Calculated properties

Cu2ZnSnSeTe3 [Ama2, orthorhombic] by vdW-DF-cx (remark: doubtful: it includes the strain energy of another functional's geometry) -> formation enthalpy -0.10 eV atom⁻¹
keatite (SiO2) [P43212] by DFT (PBEsol) -> volume 14.3 A^3/atom; vs experiment: volume = 13.22 Å³/atom (293 K, diffraction)
NiPt6In [P4/mmm, tetragonal] by WC -> calculated VBM–CBM gap 0.00 eV
V6AlGa [P-4m2] by r2SCAN meta-GGA -> density of states N(E) averaged over approximately EF ± 0.4 eV 1.171 states/eV per atom, spin polarisation near the Fermi level -12.49 %, largest atomic spin magnetic moment 0.610 μB
TiTaCo4Ir2 [Pmm2, orthorhombic] by DFT (PBEsol) -> density of states N(E) averaged over approximately EF ± 0.2 eV 0.909 states/eV per atom, spin polarisation near the Fermi level -11.33 %, largest atomic spin magnetic moment 0.499 μB, spin-orbit-induced magnetic anisotropy energy (positive for an easy axis) -0.013 meV/atom, volumetric magnetocrystalline anisotropy Kmc (positive for easy axis, negative for easy plane) -0.163 MJ/m³, element-resolved orbital moment for the most magnetic element 0.011 μB
HfPdFeGa [I-4m2], +3.6% shear strain between [001] and [110] by DFT (PBEsol) -> density of states N(E) averaged over approximately EF ± 0.4 eV 0.587 states/eV per atom, largest atomic spin magnetic moment 1.367 μB, strain energy 4.538 meV/atom, shear stress 2.733 GPa
InAl2PSb2 [Cm, monoclinic] by PET-OMat-S (machine-learned potential) -> formation enthalpy -0.22 eV atom⁻¹
Fe5Ga [P-3m1, trigonal] by BEEF-vdW -> volume 12.1 A^3/atom
HfZr2Co9 [R-3m, rhombohedral], +2% biaxial strain in the (0001) plane by SOGGA -> density of states N(E) averaged over approximately EF ± 0.4 eV 1.611 states/eV per atom
YFeIn [C2/m], at 6 GPa by HSE06 hybrid DFT (remark: doubtful: it relaxed to a cell whose proportions differ from the given one's by over 8%) -> volume 21.1 A^3/atom
MnCo2Al [Fm-3m] by PBEsol+SOC -> net magnetization 1.00 μ_B/atom; vs experiment: saturation moment per atom = 0.99 μB (polycrystal, 5 K, SQUID magnetometry)
AgPd5Cd2 [I4/mmm, tetragonal] by HSE06 hybrid DFT -> density of states N(E) averaged over approximately EF ± 0.2 eV 0.288 states/eV per atom
Cr3NiP4 [Cc] by r2SCAN meta-GGA (remark: doubtful: it includes the strain energy of another functional's geometry) -> formation enthalpy -0.44 eV atom⁻¹
Sn3Ge7Si2 [Cm] by DFT (PBEsol) -> density of states N(E) averaged over approximately EF ± 0.4 eV 0.134 states/eV per atom
Sn2Ge2SeSTe2 [Pm], at 1 GPa by r2SCAN meta-GGA -> volume 26.8 A^3/atom
CrAu2 [Pnma, orthorhombic], at 6 GPa by DFT (PBEsol) -> density of states N(E) averaged over approximately EF ± 0.4 eV 0.675 states/eV per atom, largest atomic spin magnetic moment 3.319 μB
NbPt4Se8Te2 [P3m1], at 0.5 GPa by r2SCAN+D3(BJ) -> (V − V0)/V0 -1.614 %
Ti2NbMo3 [R-3m, rhombohedral] by r2SCAN meta-GGA -> elastic tensor component C33 286.0 GPa, elastic tensor component C44 56.37 GPa, Poisson's ratio (Voigt–Reuss–Hill average) 0.346, speed of sound (longitudinal, polycrystalline) 5.985 km/s, polycrystalline transverse sound velocity 2.905 km/s, Debye characteristic temperature from elastic data 376.4 K
SrMgZnSi2 [I-4, tetragonal] by DFT (PBEsol) -> formation enthalpy -0.34 eV atom⁻¹
Zr2WAl2 [P4/mbm, tetragonal] by r2SCAN+SOC -> density of states N(E) averaged over approximately EF ± 0.2 eV 0.593 states/eV per atom
Pt4NiCu5 [C2/m, monoclinic] by DFT-LDA -> net magnetization 0.00 μ_B/atom
TaTiMoPd [P4mm, tetragonal], on the lattice of HfTiMoPd by DFT (PBEsol) -> calculated VBM–CBM gap 0.00 eV
PdAu3Sb6 [P3m1, trigonal] by r2SCAN meta-GGA -> density of states N(E) averaged over approximately EF ± 0.2 eV 0.548 states/eV per atom
Nb2Co5NiAl4 [I4/mmm, tetragonal] by PET-OMat-S (machine-learned potential) -> volume 12.5 A^3/atom